DFT results

DFT-PBE run on Ru2Nb3N5 (ruthenium niobium nitride) [No. 166], at 3 GPa finished: (V − V0)/V0 = -1.153 %
PET-OMat-S (machine-learned potential) run on TaZrCN [No. 156] finished: bulk modulus B0 = 238 GPa
optB88-vdW run on Ta2TiC3 (tantalum titanium carbide) [No. 164] (remark: doubtful: it includes the strain energy of another functional's geometry) finished: enthalpy of formation = -0.88 eV per atom
PET-OMat-S (machine-learned potential) run on delta′-dititanium nitride, -0.75% biaxial strain in the (001) plane finished: volume = 12.6 Å³ per atom [measured: unstrained Ti2N (I41/amd): volume = 12.58 Å³/atom (diffraction)]
PET-OMAD-S (machine-learned potential) run on CuPt-ordered In0.5Ga0.5P, +2% biaxial strain in the (0001) plane (remark: without LO-TO splitting) finished: highest phonon wavenumber at q = 0 (without LO–TO splitting) = 339 cm-1 [measured: unstrained In0.5Ga0.5P (alloy, F-43m): highest zone-centre phonon = 372 cm⁻¹ (infrared transmission)]
DFT-PBEsol run on fcc beryllium finished: bulk modulus B0 = 121 GPa [measured: Be (hcp, P63/mmc): bulk modulus = 110 GPa (298 K, annealed)]
DFT-r2SCAN run on titania (TiO2) [No. 154], +1.6% uniaxial strain along [1-100], other dimensions held finished: average nearest-neighbor distance = 1.818 Å, minimum first-shell coordination distance d_min of Ti = 1.816 Å, d_max from Ti to its first coordination shell = 1.820 Å
SevenNet-0 (machine-learned potential) run on ordered Zn3P0.5As1.5 [No. 166] (remark: without LO-TO splitting) finished: highest phonon wavenumber at q = 0 (without LO–TO splitting) = 260 cm-1